[r2SCAN+rVV10] cubic BaCl2 (Fm-3m), (110) surface, ending in BaCl2 over BaCl2, from the bulk band edges: electron affinity χ = 0.96 eV
[HSE] thiospinel Rh₂CoS₄, (110) slab, terminated by CoRhS₂ over S, from the bulk band edges: electron affinity χ = 4.83 eV
[r²SCAN] LiSr3SbO6 (R-3c), (11-20) surface, ending in 2 Sr over 2 O, from the bulk band edges: electron affinity χ = -0.16 eV
[r²SCAN] Sr3CaO4 (Cmmm), (010) surface, ending in SrCaO2 over Sr2O2, from the bulk band edges: electron affinity χ = 0.46 eV
[HSE] Ru₂CaBa₃O₉ (P3̄m1), (011̄1) slab, terminated by Ba (out of Ba₃O) over O, from the bulk band edges: electron affinity χ = 1.83 eV
[r²SCAN] RuBa₂O₂Se₂ (C2/m), (201̄) slab, terminated by Ba over O, from the bulk band edges: electron affinity χ = 2.00 eV
[HSE] AgBS₂ (C2/c), (111̄) slab, terminated by S over Ag, from the bulk band edges: electron affinity χ = 4.34 eV
[HSE] Zr₂CuNaF₁₁ (P1̄), (011) slab, terminated by a half layer of F over 2 F, from the bulk band edges: electron affinity χ = 4.80 eV
[r²SCAN] NaSbF₆ (sodium hexafluoroantimonate(V)) (Fm3̄m), (100) slab, terminated by F over NaSbF₄, from the bulk band edges: electron affinity χ = 4.31 eV
[r2SCAN+rVV10] rock-salt lead(II) telluride, (111) slab, terminated by a half layer of Pb over Te, from the bulk band edges: electron affinity χ = 3.24 eV [expt.: PbTe (Fm-3m): electron affinity = 4.6 eV (photoemission)]
[r2SCAN+rVV10] Bi₂Ca₂Sr (P3̄m1), (0001) slab, terminated by Ca over Bi, from the bulk band edges: electron affinity χ = 1.73 eV
[HSE] BaMnS2 (Cmcm), (100) surface, ending in BaMnS2 over BaMnS2, from the bulk band edges: electron affinity χ = 2.42 eV